Computed values

Crystal & Space group & System & Theory & Cell volume per atom [Å3/atom] & lab value \\
\hline
Hf₄CuC₂S & P6̄m2, hexagonal & - & HSE03 & 15.3 & - \\
HfTe2 & P-3m1 & at 1 GPa & HSE06+D3(BJ) & 27.4 & - \\
W₂RuAl & Cmmm, orthorhombic & - & HSE06 hybrid DFT & 14.8 & - \\
LiCaCl₃ & R3c, rhombohedral & - & r2SCAN meta-GGA & 23.4 & - \\
N3Cl & Cmc21 & at 4 GPa & PET-OMAD-S+D3(BJ) (machine-learned potential) & 13.1 & - \\
Ag₂LaZn₃ & P6/mmm, hexagonal & - & DFT-LDA & 17.9 & - \\
La₂PtGe₃ & Pmm2, orthorhombic & - & r2SCAN meta-GGA & 23.3 & - \\
MgIr3 & Imm2 & at 12 GPa & HSE06 hybrid DFT & 13.7 & - \\
CsBr & P6₃/mmc, hexagonal & - & HSE06 hybrid DFT & 49.6 & - \\
NaLaOsH6 & F-43m & - & DFT (PBEsol) & 10.6 & - \\
C₂F₆O₃ & P1̄, triclinic & under 4.5 GPa pressure & rVV10 & 10.0 & C2F6O3 (P-1) at ambient pressure: volume 12.73 Å³/atom (diffraction) \\
MgSe & P42/mnm & +1.6% biaxial strain in the (100) plane & PBEsol+D4 & 26.0 & - \\
Ag₄Au₄Ge & I4/mmm, tetragonal & - & r2SCAN meta-GGA & 17.4 & - \\
YCuTe₂ & Cm, monoclinic & - & PET-MAD-S 1.6 (machine-learned potential) & 28.1 & - \\
TiIr7 & Fm-3m & +2% biaxial strain in the (001) plane & DFT (PBEsol) & 14.4 & - \\
Au₂As & Immm, orthorhombic & - & DFT-LDA & 19.0 & - \\